First-principles data

Compound & Symmetry & Case & Theory & Remark & Result & expt. \\
\hline
Al$_2$GaAg$_2$ & P2/m, No. 10 & - & PET-OMat-S (machine-learned potential) & - & formation enthalpy 0.06 eV atom⁻¹ & - \\
V5W3 & Cmmm & - & DFT-PBEsol & without LO-TO splitting & highest optical phonon frequency at Γ 299 1/cm & - \\
beta-barium fluorozirconate & - & under biaxial strain of +1.5% in the (001) plane & DFT-HSE06 & - & theoretical direct gap E$_g$,dir 8.774 eV; E$_{strained}$ − E$_{unstrained}$ 2.484 meV/atom; mean in-plane stress σ$_∥$ (positive = tensile) 1.760 GPa & - \\
KTaO3 & Cmmm & - & TM & - & average volume per atom 13.4 A^3/atom & KTaO3 (Pm-3m): volume = 12.69 Å³/atom (298 K, diffraction) \\
Ru & R-3m & - & SOGGA & without LO-TO splitting & highest optical phonon frequency at Γ 277 1/cm & - \\
La$_2$CaSbN & P4/mmm, No. 123 & - & PET-MAD-S 1.6 (machine-learned potential) & without LO-TO splitting & highest optical phonon frequency at Γ 337 1/cm & - \\
RbKMg2As2 & P4mm & - & DFT-PBEsol & - & elastic-constant Debye temperature T$_D$ 256.2 K & - \\
iron thiogallate & C2/m, No. 12 & - & r2SCAN+rVV10 & doubtful: a missing or small moment may come from starting with too little spin, or none & theoretical VBM–CBM gap 1.31 eV & - \\
Zn$_4$SnSe$_5$ & I$\bar{4}$, No. 82 & - & DFT-r2SCAN & without LO-TO splitting & highest optical phonon frequency at Γ 210 1/cm & - \\
SnMgPd & F$\bar{4}$3m, No. 216 & - & RPA@r2SCAN & - & formation enthalpy -0.56 eV atom⁻¹ & - \\
Al$_2$CuAg & Cmme, No. 67 & - & DFT-PBEsol & - & average volume per atom 14.7 A^3/atom & - \\
MnSn & P213 & - & AM05 & - & total magnetic moment per atom 1.50 μ_B/atom & - \\
CaSr$_3$K$_2$Rb$_2$Sb$_4$ & Fmm2, No. 42 & - & DD-r2SCANH & - & theoretical VBM–CBM gap 2.44 eV & - \\
HfZrCu & P4/mmm & - & DFT-PBEsol & - & G$_{VRH}$ 55.56 GPa; Hill-averaged Young's modulus 145.2 GPa; elastic constant C$_{11}$ 203.7 GPa; elastic constant C$_{12}$ 72.74 GPa; elastic constant C$_{13}$ 101.0 GPa; elastic constant C$_{33}$ 168.2 GPa & - \\
PtLaSbO$_6$ & P312, No. 149 & under biaxial strain of +1.6% in the (0001) plane & DFT-r2SCAN & - & E$_{strained}$ − E$_{unstrained}$ 5.713 meV/atom; mean in-plane stress σ$_∥$ (positive = tensile) 4.079 GPa & - \\
In$_5$P$_4$As & R3m, No. 160 & - & B1WC & - & theoretical direct gap E$_g$,dir 1.008 eV & - \\
Co$_2$VTiSb$_2$ & P$\bar{4}$m2, No. 115 & - & MACE-MPA-0 (machine-learned potential) & without LO-TO splitting & highest optical phonon frequency at Γ 260 1/cm & - \\
Zr$_2$Nb & P6/mmm, No. 191 & lattice fixed to that of HfZr$_2$ & SOGGA & without LO-TO splitting & highest optical phonon frequency at Γ 158 1/cm & - \\
CuInTe2 & I-42d & -2% uniaxial strain along [100] & r2SCAN+SOC & - & average volume per atom 30.2 A^3/atom & unstrained CuInTe2 (I-42d): volume = 29.33 Å³/atom (diffraction) \\
Y$_2$SiMoO$_8$ & I$\bar{4}$, No. 82 & - & DFT-HSE06 & - & softest optical mode frequency at q = 0 (negative if unstable) 86.08 1/cm & - \\
NaPS3 & Immm & - & DFT-r2SCAN & without LO-TO splitting & highest optical phonon frequency at Γ 661 1/cm & - \\
InAgGeSe$_4$ & I$\bar{4}$, No. 82 & +1.5% uniaxial deformation along [001] & MACE-MPA-0 (machine-learned potential) & - & E$_{strained}$ − E$_{unstrained}$ 0.551 meV/atom; σ$_{uniaxial}$ (tensile > 0) 0.440 GPa & - \\
Ga$_5$InBAs$_7$ & R3m, No. 160 & -3% uniaxial deformation along [0001] & r2SCAN+rVV10 & - & average volume per atom 21.7 A^3/atom & - \\
SnCaS$_2$ & P4/mmm, No. 123 & lattice fixed to that of CaSnSe$_2$ & HISS & - & theoretical VBM–CBM gap 0.58 eV & - \\
Ag2CdSnS4 & Pm & +4.5% uniaxial strain along [100], other dimensions held & DFT-r2SCAN & - & softest optical mode frequency at q = 0 (negative if unstable) 30.54 1/cm & - \\
B1 yttrium(III) nitride & - & +3% uniaxial deformation along [001] & DFT-PBEsol & - & softest optical mode frequency at q = 0 (negative if unstable) -89.70 1/cm & - \\
Zr4CN & I-4m2 & on the lattice of Ti4CN & AM05 & - & theoretical VBM–CBM gap 0.00 eV & - \\
K2ZnSiTe4 & I-42m & - & DFT-r2SCAN & - & theoretical VBM–CBM gap 1.29 eV & - \\
BaIr2Cu & R3m & - & r2SCAN+rVV10 & - & average volume per atom 22.4 A^3/atom & - \\
GaTa$_3$B$_3$ & Imm2, No. 44 & - & DFT-r2SCAN & - & average volume per atom 12.2 A^3/atom & - \\
SnSeTe & P$\bar{3}$m1, No. 164 & under biaxial strain of -1.5% in the (0001) plane & rVV10 & - & average volume per atom 29.1 A^3/atom & - \\
Mg2Zn2S3Te & Amm2 & - & DFT (LDA) & - & harmonic average of the effective mass of holes over crystal directions 0.400 m_0 & - \\